First-principles data

We ran HSE06 on α-MgH2 [P42/mnm] and found that its calculated band gap is 4.84 eV. When ZrI3 [Pmmn] is calculated with r2SCANh, the calculated band gap is 1.07 eV. When cubic mercury difluoride is calculated with LDA, the calculated band gap is 0.69 eV. When calcite-type iron(III) borate (geometry optimized at the r²SCAN+U level) is calculated with G0W0@HSE06, the calculated band gap is 4.87 eV. When delafossite CuLaO$_2$ is calculated with r2SCAN, the calculated band gap is 2.74 eV. When γ-Si3N4 [Fd-3m] is calculated with r2SCAN+D3, the calculated band gap is 4.07 eV. Experiment gives it a band gap of 4.8 eV (cubic spinel, powder, soft X-ray absorption and emission spectroscopy). We ran DD-r2SCANH with spin-orbit coupling on wurtz-stannite GaCd$_2$AgS$_4$ (geometry optimized with r2SCAN) and found that its calculated band gap is 2.67 eV. Measurements on it find an optical gap of 2.15 eV (orthorhombic, 300 K). We ran r2SCAN+rVV10 on RbClO$_3$ (rubidium chlorate) [R3m, no. 160] and found that its calculated band gap is 5.55 eV. When marcasite-type ruthenium diarsenide [Pnnm, no. 58] (geometry optimized with r2SCAN) is calculated with G0W0@HSE06, the calculated band gap is 1.04 eV. When it is measured, the band gap is 0.69 eV (powder, temperature-dependent resistivity). We ran r2SCANh on cubic nickel disulphide (geometry optimized with r2SCAN) and found that its calculated band gap is 1.88 eV. Experimentally, NiS2 (Pa-3) has a band gap of 0.3 eV (cubic pyrite, 300 K, optical studies). We ran PBE0 on TiOCl (titanium(III) oxide chloride) [Pmmn, no. 59] and found that its calculated band gap is 3.09 eV. When it is measured, the band gap is 1.8 eV. When KSb5S8 [Pc] (on the r2SCAN+rVV10 structure) is calculated with LC-ωPBE, the calculated band gap is 6.54 eV. When KSb5S8 (Pc) is measured, the optical gap is 1.82 eV (crystalline).